Computed values

Compound, Symmetry, System, Theory, Calculated band gap [eV], measured
orthorhombic N₃Cl (chlorine azide), Cmc2₁, at p = 4 GPa, DD-r²SCANH, 4.82, -
cubic perovskite strontium titanate, -, -, HSE06, 3.20, "band gap = 3.2 eV (powder, photoelectrochemical photocurrent spectrum)"
stannite Cu₂HgSnS₄, -, -, HSE06, 0.74, "band gap = 0.9 eV (powder, diffuse reflectance)"
Hf2ZrSn2Se10, P-3m1, +1% biaxial strain in the (0001) plane, HSE06+D3, 1.20, -
PbHg2ZnTe4, R3m, -, r2SCAN, 0.49, -
orthorhombic GeSeTe, I2₁2₁2₁, -, MS2, 1.18, -
HfZrSe10, Amm2, -, optPBE-vdW, 0.00, -
AuC2N3, Cmcm, -, LDA, 1.39, -